Calculated properties

Compound  Space group  Case  Method  Remark  Result  expt.
silicon carbide (SiC)  Cmc2$_1$  P$_{\mathrm{C}}$ defect (site 1 of 2), under +2% of biaxial strain in the (11-20) plane, 1 in 16  DFT (PBEsol)  -  substitution energy 2.22 eV  -
Ba1 Bi1 Li1  P-6m2  -  DFT (PBEsol)  -  V/N 32.6 Å^3/atom  -
cadmium oxide (CdO)  P4$_2$/mnm  Al$_{\mathrm{Cd}}$ defect, 1 in 16  r²SCAN+SOC  -  calculated largest spacing between adjacent energy levels near the Fermi level 0.276 eV; calculated energy separation between the highest filled and lowest empty states 0.000 eV  undoped CdO (Fm-3m): optical gap 2.5 eV (direct)
As1 P1 Pd1  Cc  -  DFT-LDA  -  density ρ 6.738 g cm⁻³; mean NN distance 2.308 Å; unit-cell parameter a 6.839 Å; unit-cell parameter b 5.989 Å; unit-cell edge length c 5.983 Å; angle between the a and c axes of the conventional cell 121.3 deg  -
Bi1 Li2 S4 Sc1  C2/m  (010) face, 5.7 Å film  DFT (PBEsol)  -  E$_{vac}$ − E$_{CBM}$ 4.27 eV  -
As1 Cd1 P1 Sn1  I2$_1$2$_1$2$_1$  -  r²SCAN+D3(BJ)  doubtful: it includes the strain energy of another functional's geometry  formation enthalpy -0.17 eV per atom  -
Ga1 In1 S3  R32  Se$_{\mathrm{S}}$ defect (site 1 of 2), 1 in 18  HSE06@PBE  doubtful  calculated largest spacing between adjacent energy levels near the Fermi level 1.308 eV; calculated energy separation between the highest filled and lowest empty states 1.308 eV  undoped Ga1 In1 S3 (P61): band gap 2.73 eV (imaging spectroscopic ellipsometry)
Ga1 In2 N3  P3m1  neutral V$_{\mathrm{N}}$ defect (site 1 of 6), 36-atom cell  DFT-LDA  -  mean radial displacement of the defect's first coordination shell (positive outward) -0.101 Å; maximum atomic displacement in the host lattice 0.141 Å  -
Hg2 O4 Si1  Fddd  2D sheet, 2 layers  PBE+D3(BJ)  doubtful  energy of cleavage 0.67 J/m2  -
ordered Sc$_{0.5}$Al$_{0.5}$N  C2/m  (010) face, 4.5 Å film  DFT (PBE)  doubtful: it includes the strain energy of another functional's geometry  surface energy γ 2.89 J/m2  -
3R-copper indium oxide  -  neutral V$_{\mathrm{In}}$ defect, 28-atom cell, from the pure elements  AM05  doubtful: it includes the strain energy of another functional's geometry  E$_{form}$ 5.35 eV  -
As4 Nb1 O20 Ta3  Pm  -  DFT (PBE)  doubtful  effective mass of electrons 0.87 m_e  -
Au1 Cu1 O1  Cmme  neutral Cu$_{\mathrm{i}}$ defect, 24-atom cell  DFT (PBE)  -  maximum atomic displacement in the host lattice 0.875 Å  -
Be3 O4 Zn1  I-42m  under +0.5% of biaxial strain in the (001) plane  HSEsol  -  calculated largest spacing between adjacent energy levels near the Fermi level 6.232 eV; calculated energy separation between the highest filled and lowest empty states 6.232 eV  -
AuCuSn2  P-3m1  (11-20) surface, 6.3 Å film  DFT (PBEsol)  -  mean NN distance 2.644 Å; separation of the film's two opposite outermost atomic planes 4.243 Å; min. internuclear distance 2.598 Å  -
Al1 Cu1 I4  C2/m  -  PBE+D3(BJ)  -  calculated minimum direct band gap 0.684 eV  -
Ag1 K2 S4 Ta1  Fddd  (010) face, 10.1 Å film  LAK  -  ionization potential 5.31 eV  -
Al1 Cu1 Ta2  Pmmm  (110) face, 6.9 Å film  DFT (PBEsol)  -  E$_{vac}$ − E$_F$ 4.59 eV  -
As1 Ga3 Sb2  P3m1  -  DFT (PBE)  -  unit-cell parameter a 4.293 Å; unit-cell edge length c 10.51 Å; density ρ 5.223 g cm⁻³; mean NN distance 2.591 Å; min. internuclear distance 2.501 Å  -
ω-zirconium  P6/mmm  -  EAM (force field)  -  V/N 23.3 Å^3/atom  Zr (Im-3m): volume 23.72 Å³/atom (diffraction)
Mo3 S5 Se1  -  2D sheet  DFT (PBEsol)  doubtful: it includes the strain energy of another functional's geometry  alloy formation energy referenced to the corresponding MoS$_2$ and MoSe$_2$ sheets -0.308 meV per atom  -
Co2 Ga1 Sn1  P4/mmm  (110) face, 4.3 Å film  DFT (PBE)  -  E$_{vac}$ − E$_F$ 4.51 eV  -
ordered HgTe$_{0.75}$Se$_{0.25}$  P-43m  neutral V$_{\mathrm{Se}}$ defect, 32-atom cell  PBE0  -  calculated largest spacing between adjacent energy levels near the Fermi level 1.414 eV; calculated energy separation between the highest filled and lowest empty states 1.414 eV  -
Cd4HgSe5  Imm2  -  DFT (PBEsol)  -  formation enthalpy -0.49 eV per atom  -
ordered ZnTe$_{0.25}$Se$_{0.75}$  P-43m  In$_{\mathrm{Zn}}$ defect, 1 in 16  PW91  doubtful: it includes the strain energy of another functional's geometry  substitution energy 1.27 eV  -
As1 Mg3 P1  Pm  -  DFT (PBEsol)  -  unit-cell parameter a 4.229 Å; unit-cell parameter b 4.334 Å; unit-cell edge length c 6.202 Å  -
Al1 Mo1 Ti2  Fm-3m  (110) face, 6.7 Å film  DFT (PBEsol)  -  E$_{vac}$ − E$_F$ 4.55 eV  -
HfTi2N3  P-3m1  -  PET-OMAD-S (machine-learned potential)  -  V/N 10.0 Å^3/atom  -
ordered Sc$_{0.8}$In$_{0.2}$N  I4/m  -  PET-OMAD-S (machine-learned potential)  -  formation enthalpy -1.62 eV per atom  -
O6 Si2 Sn1  C2/c  -  DFT (PBE)  -  unit-cell parameter a 9.847 Å; unit-cell parameter b 9.028 Å; unit-cell edge length c 5.415 Å; density ρ 3.965 g cm⁻³; mean NN distance 1.675 Å; angle between the a and c axes of the conventional cell 109.5 deg  -
titanium orthosilicate (TiSiO$_4$)  Pmc2$_1$  -  DFT (PBEsol)  -  V/N 18.7 Å^3/atom  -
rhombohedral Bi  R-3m  (11-20) surface, 4.5 Å film  DFT-LDA  -  surface energy γ 0.43 J/m2  Bi (phase not stated): mean surface energy 0.55 J/m² (523 K)